| Crystal | Symmetry | Case | experiment | Theory | Result |
|---|---|---|---|---|---|
| murdochite-type MnNi6O8 | - | - | - | r²SCAN+U with the gap of HSE06, with independent particles | film's extinction coefficient k at 248 nm 0.76; film's refractive index n at 248 nm 3.17 |
| Ga4Sb2SnTe | I-42m | - | - | r2SCAN | volume 29.4 Å³/atom |
| barium trisulfide (BaS3) | Aea2 | - | BaS3 (P-421m): band gap = 2.6 eV (film, 295 K, optical transmission) | HSE06 | theoretical band gap 2.11 eV |
| CrSe4Ti2 | C2/m | - | - | r2SCAN | energy of formation -1.19 eV/atom |
| SRO (SrRuO3) | Pnma | (120) face | - | r2SCAN | surface energy 1.47 J/m2 |
| Au4In2Pd | Cmmm | - | - | r2SCAN | bulk modulus 118 GPa |
| BaO6Pt2 | P-31m | - | - | r2SCAN | net moment 0.00 μB/atom |
| AlHf3N | Cmcm | - | AlHf3N (phase not stated): shear modulus = 100 GPa (ceramic), Young's modulus = 246 GPa (ceramic) | r²SCAN+rVV10 | shear modulus 110 GPa; Young's modulus 270 GPa |
| NSc2Zn | P63/mmc | - | - | PBEsol | energy of formation -1.09 eV/atom |
| BaGdPd4Si4 | P4/mmm | - | - | r2SCAN | largest atomic moment 7.13 μB; magnetisation 0.00 T; size of the spin polarisation at Fermi level 0.00 %; lead of parallel spins over the best other order -7 meV per magnetic atom |
| Ag8Cu | I4/mmm | - | - | r2SCAN | shear modulus 31 GPa; Young's modulus 85 GPa |
| HgMg4S5 | Cmc21 | temperature: 300 | - | HSE06 | lattice thermal conductivity in its best direction at 300 K by the Boltzmann equation in HSE06 6.01 W/(m K); mean lattice thermal conductivity with one isotope of each element at 300 K by the Boltzmann equation in HSE06 4.39 W/(m K); share of the heat-carrying phonons' scattering that is by four-phonon collisions at 300 K by the Boltzmann equation in HSE06 15.6 %; free path beyond which half of the heat is carried at 300 K by the Boltzmann equation in HSE06 17.6 nm; lattice thermal conductivity along a at 300 K by the Boltzmann equation in HSE06 2.80 W/(m K); lattice thermal conductivity along b at 300 K by the Boltzmann equation in HSE06 4.03 W/(m K) |
| Mg2ZnO3 | P-3m1 | - | - | r2SCAN | lattice thermal conductivity along a at 300 K by the Boltzmann equation in r2SCAN 14.34 W/(m K); lattice thermal conductivity along b at 300 K by the Boltzmann equation in r2SCAN 14.34 W/(m K); lattice thermal conductivity along c at 300 K by the Boltzmann equation in r2SCAN 9.06 W/(m K); free path beyond which half of the heat is carried at 300 K by the Boltzmann equation in r2SCAN 13.1 nm; mean lattice thermal conductivity with one isotope of each element at 300 K by the Boltzmann equation in r2SCAN 13.05 W/(m K); share of the heat-carrying phonons' scattering that is by four-phonon collisions at 300 K by the Boltzmann equation in r2SCAN 8.9 % |
| GaNSc3 | Pm-3m | - | - | r2SCAN | net moment 0.00 μB/atom |
| Mo2O3 | C2/m | - | - | r2SCAN | volume 10.9 Å³/atom |
| Ti3VC4 | Cmmm | - | - | r2SCAN | root-mean-square Fermi velocity 5.37 10⁵ m/s; plasma frequency along a 4.52 eV; plasma frequency along b 4.94 eV; plasma frequency along c 4.56 eV |